InS (Pnnm), biaxial ε$_∥$ = -1.2%, (100) plane
functional: r2SCAN
volume: 24.9 Å³ per atom
experimental value: unstrained InS (Pnnm): volume 23.29 Å³/atom (diffraction)

ZnNi$_2$Si$_2$ (I4/mmm)
functional: PET-OMat-S (machine-learned potential)
volume: 13.7 Å³ per atom

TeSe3O8 (Ama2), -2% uniaxial strain along [010]
functional: r²SCAN+rVV10+SOC
volume: 14.7 Å³ per atom

Ca2NI (P63/mmc), +1% biaxial strain in the (10-10) plane
functional: r2SCAN
volume: 23.1 Å³ per atom

KPbF$_3$ (Pmmn)
functional: PET-MAD-S 1.6+D3(BJ) (machine-learned potential)
volume: 20.0 Å³ per atom

ZnTaN$_2$ (I4$_1$/amd)
functional: HSE06
volume: 10.3 Å³ per atom

Ta$_6$Cr$_2$MoCo$_3$ (Immm)
functional: r2SCAN
volume: 14.9 Å³ per atom

CeTeH (P63/mmc)
functional: MACE-MPA-0 (machine-learned potential)
volume: 21.3 Å³ per atom

InGa$_4$As$_2$Sb$_3$ (Imm2)
functional: LDA
volume: 26.6 Å³ per atom

CaAu$_2$Si$_2$ (Fmmm)
functional: SevenNet-0 (machine-learned potential)
volume: 19.4 Å³ per atom
experimental value: CaAu2Si2 (I4/mmm): volume 18.70 Å³/atom (diffraction)

Sb$_2$Se$_3$ (C2/m)
functional: optB88-vdW
volume: 28.4 Å³ per atom
experimental value: Sb2Se3 (Pnma): volume 27.09 Å³/atom (diffraction)

La2AsBi (R-3m)
functional: HISS+SOC
volume: 32.8 Å³ per atom

CsRb3I8 (Cm)
functional: r2SCAN
volume: 53.6 Å³ per atom

KMgP (P4/nmm)
functional: r2SCAN
volume: 24.9 Å³ per atom

SnGe$_4$SSe$_4$ (R3m), -3% axial strain in the [0001] direction
functional: HSE06
volume: 23.3 Å³ per atom

La2Au3Ga (Pmm2)
functional: OFR2
volume: 23.1 Å³ per atom

Sr3MgAg2 (P4/mmm)
functional: PET-MAD-S 1.6 (machine-learned potential)
volume: 31.7 Å³ per atom

Mn$_3$Co$_4$Ge (I4/mmm), biaxial ε$_∥$ = -0.8%, (100) plane
functional: PBEsol
volume: 11.1 Å³ per atom

PdPtTe$_2$O$_6$ (P$\bar{1}$)
functional: rVV10
volume: 15.9 Å³ per atom

Ta2VN3 (Cm)
functional: PBEsol
volume: 10.0 Å³ per atom

Li$_2$MgBr$_4$ (Cmmm)
functional: vdW-DF3-opt1
volume: 22.7 Å³ per atom

BaPb3O4 (I4mm), -0.75% uniaxial strain along [100]
functional: PBEsol
volume: 20.5 Å³ per atom

Y$_6$Zn$_2$Al$_3$In (I4mm)
functional: r2SCAN
volume: 23.7 Å³ per atom

WNbCSn (P$\bar{6}$m2)
functional: rev-vdW-DF2
volume: 15.3 Å³ per atom

InGa$_2$SbAs$_2$ (Cm)
functional: LDA
volume: 25.5 Å³ per atom

Pb2SnS2Se (P3m1)
functional: optPBE-vdW
volume: 27.8 Å³ per atom

MgCdGe$_2$Bi$_2$As$_2$ (C2)
functional: PET-OMat-S (machine-learned potential)
volume: 30.5 Å³ per atom

In$_3$Ga$_2$As$_4$Sb (R3m)
functional: PET-OMAD-S (machine-learned potential)
volume: 27.2 Å³ per atom

Zr$_3$C$_2$ (R$\bar{3}$c)
functional: BLYP
volume: 16.0 Å³ per atom

Sb$_2$Te$_2$Se (Immm)
functional: MACE-MPA-0 (machine-learned potential)
volume: 32.3 Å³ per atom
experimental value: Sb2Te2Se (R-3m): volume 30.32 Å³/atom (302 K, diffraction)

NbCu4 (I4/m)
functional: MS1
volume: 12.6 Å³ per atom

MgRuSi$_2$O$_6$ (C2/m)
functional: HSE06
volume: 10.7 Å³ per atom